DFT results

BaCaZnS3 (Cmcm), neutral S vacancy (5-fold site), 36-atom cell by r2SCAN+D3(BJ)-ATM -> calculated max. energy gap near E_F 1.483 eV, calculated HOMO-LUMO gap 1.483 eV
MgZn5S4Se2 (P3m1), Sb substituting for Se (next to 3 Mg and 1 Zn), 1 in 6 by DFT (PBEsol) (remark: doubtful: the moment doesn't fit the electron count, so bands are partly filled on this k-mesh) -> calculated max. energy gap near E_F 0.351 eV, calculated HOMO-LUMO gap 0.000 eV
tetragonal Ni2TiMgSb2 (I-42d) by HSE06 hybrid DFT -> calculated max. energy gap near E_F 0.541 eV, calculated HOMO-LUMO gap 0.541 eV; vs experiment: Ni2TiMgSb2 (alloy, F-43m): band gap = 0.22 eV (thermal activation of electrical conductivity)
trigonal MoW3S6Te2 (P3m1) by PBE0-1/3 -> calculated max. energy gap near E_F 1.067 eV, calculated HOMO-LUMO gap 1.067 eV
cubic ZnCdSc4O8 (F-43m) by HISS -> calculated max. energy gap near E_F 5.765 eV, calculated HOMO-LUMO gap 5.765 eV
orthorhombic WBa2O5 (Pnma) by HSE06 hybrid DFT -> calculated max. energy gap near E_F 4.273 eV, calculated HOMO-LUMO gap 4.273 eV; vs experiment: band gap = 3.9 eV (powder, UV-vis diffuse reflectance)
triclinic MnAg3P2O8 (P-1), neutral O vacancy (VO) (site 4 of 4), simulation box of 42 atoms by r2SCAN+rVV10 -> calculated max. energy gap near E_F 1.031 eV, calculated HOMO-LUMO gap 1.031 eV
orthorhombic GaIn2BAs4 (Pmm2) by HSE06 hybrid DFT -> calculated max. energy gap near E_F 0.537 eV, calculated HOMO-LUMO gap 0.537 eV
orthorhombic ZnRb2Ge (Cmcm), neutral Ge vacancy (VGe), simulation box of 32 atoms by HSE06 hybrid DFT (remark: doubtful: the moment doesn't fit the electron count, so bands are partly filled on this k-mesh) -> calculated max. energy gap near E_F 0.220 eV, calculated HOMO-LUMO gap 0.000 eV, net spin magnetization integrated over the cell 1.25 Bohr magnetons, maximum local spin moment 0.041 Bohr magnetons
Li5NbO5 (C2/c) by WC -> calculated max. energy gap near E_F 4.003 eV, calculated HOMO-LUMO gap 4.003 eV
trigonal AlGa5As4Sb2 (P3m1) by HISS+SOC -> calculated max. energy gap near E_F 0.366 eV, calculated HOMO-LUMO gap 0.366 eV
tetragonal niobium oxide tribromide (NbOBr3) (P-42_1m), neutral Nb vacancy (VNb), simulation box of 40 atoms by DSH -> calculated max. energy gap near E_F 2.668 eV, calculated HOMO-LUMO gap 2.668 eV, net spin magnetization integrated over the cell 1 Bohr magnetons, maximum local spin moment 0.440 Bohr magnetons
InGa4N5 (Cm), neutral Ga vacancy (site 3 of 4), 30-atom cell by DFT-LDA -> calculated max. energy gap near E_F 0.702 eV, calculated HOMO-LUMO gap 0.036 eV; vs experiment: In0.20Ga0.80N (alloy, P63mc): band gap = 2.4 eV (film, 298 K, n-type, corrected for Fermi energy using interpolated electron mass, resonant Raman scattering)
monoclinic TaCu2KSe4 (Pm), neutral Ta on the Cu site (TaCu) (site 2 of 2), simulation box of 32 atoms by DFT (PBEsol) (remark: doubtful: it relaxed to a cell whose proportions differ from the given one's by over 8%) -> calculated max. energy gap near E_F 0.514 eV, calculated HOMO-LUMO gap 0.473 eV
MgTe (R3m) by r2SCANh -> calculated max. energy gap near E_F 3.656 eV, calculated HOMO-LUMO gap 3.656 eV; vs experiment: MgTe (phase not stated): band gap = 3.49 eV
triclinic Ga6InSb7 (P1), Cd on the Ga site (CdGa) (site 1 of 3), substitution level 1/12 by HSE06 hybrid DFT (remark: doubtful: the cell isn't fully relaxed) -> calculated max. energy gap near E_F 0.558 eV, calculated HOMO-LUMO gap 0.000 eV
lenaite (silver iron disulfide) by r2SCAN meta-GGA -> calculated max. energy gap near E_F 0.768 eV, calculated HOMO-LUMO gap 0.768 eV; vs experiment: AgFeS2 (I-42d): band gap = 0.88 eV (nanostructure, optical measurements on nanowire ensembles)
orthorhombic CdMgSSe (Pmc2_1), Cl on the S site (ClS), substitution level 1/8 by DFT (PBEsol) -> calculated max. energy gap near E_F 1.678 eV, calculated HOMO-LUMO gap 0.000 eV
trigonal Al2InAs3 (P3m1) by HSE06 hybrid DFT -> calculated max. energy gap near E_F 1.634 eV, calculated HOMO-LUMO gap 1.634 eV
Sr3NBi (P63/mmc), O substituting for N, 1 in 6 by HSE06 hybrid DFT -> calculated max. energy gap near E_F 0.882 eV, calculated HOMO-LUMO gap 0.000 eV; vs experiment: undoped Sr3NBi (Pm-3m): band gap = 0.89 eV (powder, diffuse reflectance)
rock-salt strontium monoxide (Fm-3m), Ir on the Sr site (IrSr), substitution level 1/27 by r2SCAN meta-GGA -> calculated max. energy gap near E_F 1.192 eV, calculated HOMO-LUMO gap 0.000 eV; vs experiment: undoped SrO (Fm-3m): band gap = 5.8 eV
rhombohedral GaIn3ScN5 (R3m) by r2SCAN+rVV10 -> calculated max. energy gap near E_F 0.743 eV, calculated HOMO-LUMO gap 0.743 eV
cubic Cr4MnMgSe8 (F-43m), neutral Cr vacancy (VCr), simulation box of 28 atoms by HSE06 hybrid DFT -> calculated max. energy gap near E_F 0.276 eV, calculated HOMO-LUMO gap 0.000 eV, net spin magnetization integrated over the cell 28 Bohr magnetons, maximum local spin moment 4.404 Bohr magnetons
Dion–Jacobson phase Nb3Sr2CsO10 by RS-DDH -> calculated max. energy gap near E_F 3.702 eV, calculated HOMO-LUMO gap 3.702 eV
CuI2O6 (P21/m), neutral Cu interstitial, 36-atom cell by DD-RSH-CAM (remark: doubtful) -> calculated max. energy gap near E_F 2.185 eV
trigonal lanthanum(III) fluoride by HSE06 hybrid DFT -> calculated max. energy gap near E_F 9.793 eV, calculated HOMO-LUMO gap 9.793 eV; vs experiment: band gap = 10.0 eV (approximate)
tetragonal Ag6SiSO8 (I4_1/amd), Ge on the Ag site (GeAg) (4-fold site), substitution level 1/12 by HSE06 hybrid DFT (remark: doubtful) -> calculated max. energy gap near E_F 0.961 eV
Fr4TeO5 (I4), Ta substituting for Te, 1 in 4 by HSE06 hybrid DFT (remark: doubtful: the cell's symmetry or starting geometry may have kept it from a lower structure) -> calculated max. energy gap near E_F 1.565 eV, calculated HOMO-LUMO gap 1.133 eV, maximum local spin moment 0.268 Bohr magnetons
orthorhombic MnIn2TeO8 (Cmmm), Tl on the In site (TlIn), 25% Tl substitution by HSE06 hybrid DFT -> calculated max. energy gap near E_F 1.962 eV, calculated HOMO-LUMO gap 1.962 eV, net spin magnetization integrated over the cell 6 Bohr magnetons, maximum local spin moment 2.792 Bohr magnetons
CsK2Cu3Sb2 (R-3m), neutral K-on-Cs antisite, 32-atom cell by revPBE0 -> calculated max. energy gap near E_F 2.158 eV, calculated HOMO-LUMO gap 2.158 eV
trigonal SnZrS3Se (P3m1) by vdW-DF-C09 -> calculated max. energy gap near E_F 0.444 eV, calculated HOMO-LUMO gap 0.444 eV
trigonal nickel(II) perrhenate (NiRe2O8) (P-3m1), W on the Re site (WRe), substitution level 1/6 by DD-RSH-CAM -> calculated max. energy gap near E_F 3.770 eV, calculated HOMO-LUMO gap 2.746 eV, net spin magnetization integrated over the cell 7 Bohr magnetons, maximum local spin moment 1.860 Bohr magnetons